DFT results

LDA run on Pb2GeSi3C3Sn3 [Cm, no. 8] finished: calculated VBM–CBM gap = 0.00 eV
GGA-PBEsol run on Rh2O3(II)-type Al2O3, (010) surface, film thickness 4.8 Å finished: surface formation energy = 2.10 J/m2; vs lab value: Al2O3 (phase not stated): mean surface energy = 0.905 J/m² (polycrystal)
GGA-PBEsol run on ordered Mg0.5Zn0.5O [P3m1, no. 156], Fe on the Zn site, 1 in every 9 substituted finished: energy of substitution = 1.58 eV
GGA-PBE run on ordered Hf0.5Zr0.5C [Pmmn, no. 59], neutral Hf vacancy, 32-site supercell, all Δμ = 0 relative to the elemental phases (remark: doubtful: it includes the strain energy of another functional's geometry) finished: E_form = 9.18 eV
PBE+D3(BJ) run on Sb2Se3 [Pnma, no. 62] finished: cell volume per atom = 26.4 Å³ per atom; vs lab value: volume = 26.92 Å³/atom (diffraction)
revPBE run on yellow-phase PbCsI3 finished: calculated direct band gap = 2.633 eV
PET-OMat-S (machine-learned potential) run on ordered In0.75Ga0.25Sb [Cm, no. 8], (010) surface, film thickness 9.3 Å finished: surface formation energy = 0.36 J/m2
mBJ run on 3R-AlCuO2, Au on the Al site, 1 in every 7 substituted finished: net magnetic moment of the simulation cell (spin only) = 2 Bohr magnetons, largest atomic spin magnetic moment = 0.773 Bohr magnetons